HSE06 run on zincblende SiGe (F-43m, #216), 1:1 superlattice finished: theoretical band gap = 1.15 eV [observed: Si0.5Ge0.5 (alloy, amorphous): optical gap 1.45 eV (film, hydrogenated a-Si,Ge:H, about 50 at.% Ge, glow discharge, Tauc plot)]
r2SCAN run on Ga3AlP2SbAs (Cm, #8), 3:3 superlattice finished: density = 4.478 g/cm³, mean distance to the nearest neighbour = 2.416 Å, lattice constant a = 40.19 Å, lattice constant b = 4.010 Å, lattice constant c = 6.931 Å, β of the conventional cell = 99.77 °
HSE06@PBE run on InGaSSe, two-dimensional structure finished: theoretical band gap = 2.68 eV
PBEsol run on SiGeO4 (Pmma, #51), 2:2 superlattice finished: volume = 18.9 Å³ per atom
r2SCAN run on CsSnClI2 (P4/mmm) finished: mean electron effective mass = 0.09 electron masses
HSE06 run on CrSe2, two-dimensional structure finished: theoretical band gap = 0.00 eV
PBEsol+U run on MnCrN2F2 (Cmm2, #35), 2:2 superlattice finished: density of states within about 0.4 eV of the Fermi level = 0.184 states/eV per atom, spin polarisation near the Fermi level = 99.97 %, largest spin moment on one atom = 3.955 μB
rev-vdW-DF2 run on SnBiSbTe4, two-dimensional structure finished: lattice constant a = 4.374 Å, mean distance to the nearest neighbour = 3.090 Å, height between the outermost atoms = 11.24 Å
PBE+D3(BJ) run on NbNI, sheet, two layers, turned 180°, I over N finished: lattice constant a = 3.350 Å, mean distance to the nearest neighbour = 2.351 Å, height between the outermost atoms = 19.98 Å, spacing of the two layers' centres = 11.75 Å
r2SCAN run on Hf2S2TeSe (P3m1, #156), 1:1 superlattice finished: density of states within about 0.4 eV of the Fermi level = 0.139 states/eV per atom
rSCAN run on TaNbN2 (P-6m2) finished: volume = 10.8 Å³ per atom
PBEsol run on Na6BiP (P-6m2, #187), 1:1 superlattice finished: formation energy = -0.33 eV per atom
PBEsol run on CaBrCl (P2_12_12, #18), 2:2 superlattice (remark: doubtful) finished: hole mass (harmonic mean over directions) = 1.157 m_e
r2SCAN run on Y2Nb2N4SeS (P3m1, #156), 2:2 superlattice (remark: doubtful: it includes the strain energy of another functional's geometry) finished: formation energy = -1.59 eV per atom
PBEsol+U run on rutile TiO2 (P42/mnm) finished: volume = 10.5 Å³ per atom [observed: volume 10.40 Å³/atom (diffraction)]
PBE+D3 run on InGaS2, two-dimensional structure (remark: doubtful) finished: ionization potential = 6.22 eV
PET-OMat-S (machine-learned potential) run on ZnCdHg2S4 (P3m1), 1 + 1 superlattice finished: volume = 25.0 Å³ per atom
PBE+D3(BJ) run on GaS, two-dimensional structure, 2L, parallel, top-layer S over bottom-layer Ga finished: lattice constant a = 3.587 Å, mean distance to the nearest neighbour = 2.342 Å, height between the outermost atoms = 12.34 Å, spacing of the two layers' centres = 7.702 Å
PBEsol run on ZrC (P6_3mc, #186) finished: density of states within about 0.4 eV of the Fermi level = 0.103 states/eV per atom
r2SCAN run on NaLiTaNbO6 (R3, #146), 1:1 superlattice finished: mean electron effective mass = 1.31 electron masses
PBEsol run on Li2VSe2 (Fmm2, #42) finished: volume = 20.0 Å³ per atom
LDA run on Bi2Te3, two-dimensional structure, bilayer, 180° twist, Te on top of Te finished: ionization potential = 5.31 eV
HSE06@PBE run on Ga2SeS, two-dimensional structure, 2L, parallel, top-layer S over bottom-layer Se (remark: doubtful) finished: ionization potential = 6.01 eV
rSCAN run on TiMoSe4 (P-6m2, #187) finished: theoretical band gap = 0.00 eV